Computed values

FeO (Ama2) by r²SCAN+U → cell volume per atom 10.1 Å³ per atom [experiment: FeO (R-3m): volume = 10.07 Å³/atom (8 K, diffraction)]